Calculated properties

At the DFT-r2SCAN level, Al$_{3}$PAs$_{2}$ in No. 119 shows a volume of 22.0 Å³/atom.

According to r2SCAN+D3(BJ), AlSe$_{2}$ in No. 2 has a volume of 25.9 Å³/atom.

According to DFT (LDA), SnPb$_{4}$Ge$_{5}$ in No. 160 has a volume of 28.9 Å³/atom.

At the DFT-PBEsol level, B$_{5}$N$_{2}$PAs$_{2}$ in No. 8 shows a volume of 9.9 Å³/atom.

According to HISS+SOC, SrTaO$_{3}$ in No. 127 has a volume of 12.9 Å³/atom.

At the GFN1-xTB (tight binding) level, gallium nitride in No. 194 shows a volume of 11.3 Å³/atom. Measurements on GaN (P63mc) find a volume of 11.52 Å³/atom (diffraction).

At the LAK level, C15 NbCr2 in Fd-3m (+0.8% uniaxial strain along [001]) shows a volume of 14.3 Å³/atom. Measurements on unstrained NbCr2 (Fd-3m) find a volume of 14.13 Å³/atom (diffraction).

According to SevenNet-0 (machine-learned potential), Zn$_{4}$InGaO$_{7}$ in No. 194 has a volume of 12.3 Å³/atom.